Simulation summary

* rhombohedral Sr3CaHfO6 (space group R-3c): r2SCAN (remark: without LO-TO splitting) top zone-centre optical mode 653 cm⁻¹
* orthorhombic Tb2Pd3CuP4 (space group C222): r2SCAN ρ 8.48 g/cm3, E_hull (compound itself excluded from the hull) 46 meV per atom, density of states at the Fermi level 0.21 per eV per atom
* rhombohedral AlSn2TaO6 (space group R3), temperature: 300, carriers: holes, doping: 19: r²SCAN's bands with HSE06's correction to the gap (with spin-orbit coupling) calculated band gap with SOC 3.36 eV
* hexagonal PrBr (space group P63/mmc): PET-OMat, Reuss's bound at 300 K (on a structure that the potential relaxed and DFT didn't) bulk modulus in the Reuss approximation at 300 K computed with a machine-learned force field 37 GPa
* Tl4SnSe3 (space group I4/mcm): r²SCAN+rVV10 ρ 8.77 g/cm3, cohesive energy Ec 3.03 eV per atom, density of states at the Fermi level 0.00 per eV per atom; vs expt.: Tl4SnSe3 (tetragonal, P4/ncc): density = 8.43 g/cm³ (calculated from lattice parameters, X-ray)
* monoclinic Hg3SnF6 (space group P21/c): HSE06 calculated band gap 3.41 eV
* TlLaCd2Se4 (space group R-3m): r²SCAN+rVV10 total magnetic moment per atom 0.00 Bohr magnetons per atom
* monoclinic TeSeO4 (space group P21): r²SCAN, of the electrons alone, at long wavelengths linear birefringence 0.259, real part of the refractive index 2.217
* orthorhombic SrUO4 (space group Cmmm): HSE06 calculated direct band gap 3.91 eV
* RbMgBr3 (space group P63/mmc): r²SCAN+rVV10 minimum optical phonon frequency at q = 0 18 cm⁻¹, maximum zone-center phonon frequency with LO-TO splitting 342 cm⁻¹, average polar-mode frequency ⟨ω⟩ 42 cm⁻¹
* tetragonal ThSnO3 (space group P4/nmm): r²SCAN+rVV10 static dielectric constant ε0 22.2
* tetragonal Na2HgSnTe4 (space group I-4): HSE06 calculated direct band gap 1.65 eV
* orthorhombic Cs2AlBS4 (space group Fddd): r²SCAN+rVV10 average volume per atom 27.9 Å3/atom
* monoclinic SrAu2(SO4)4 (space group C2/c): HSE06 calculated band gap 3.54 eV
* RuOsGe3 (space group P-4c2): HSE06 calculated band gap 0.99 eV
* orthorhombic LaBN (space group Cmcm): r2SCAN total magnetic moment per atom 0.00 Bohr magnetons per atom
* tetragonal K3Be2F7 (space group P-421m), no spin: r²SCAN+rVV10 ρ 2.28 g/cm3, cohesive energy Ec 4.72 eV per atom
* cubic MgPdZn2 (space group F-43m): r2SCAN E_f -0.37 eV per atom
* Na3YF6 (space group Pc): HSE06 calculated band gap 8.89 eV
* orthorhombic Ag2CdGeS4 (space group Pna21): r²SCAN+rVV10, at 0 K, by one route spontaneous polarization 59.4 μC/cm2
* alpha-SnS (space group Pnma): G₀W₀@r²SCAN minimum direct gap from r²SCAN-based G₀W₀ 1.49 eV, ΔEg (direct minus fundamental, G0W0 from r²SCAN) 0.20 eV; vs expt.: smallest direct gap = 1.3 eV (alpha-SnS, orthorhombic Pnma, single crystal, 300 K, spectroscopic ellipsometry)
* trigonal Pd3P2S8 (space group P-3m1): r2SCAN average volume per atom 24.3 Å3/atom; vs expt.: volume = 22.54 Å³/atom (diffraction)
* HfTaNb4 (space group Pm): r2SCAN total magnetic moment per atom 0.00 Bohr magnetons per atom
* NbMoTe4 (space group Cm): isotropic Eliashberg theory in PBEsol superconducting critical temperature Tc from the isotropic Eliashberg equations 4.9 K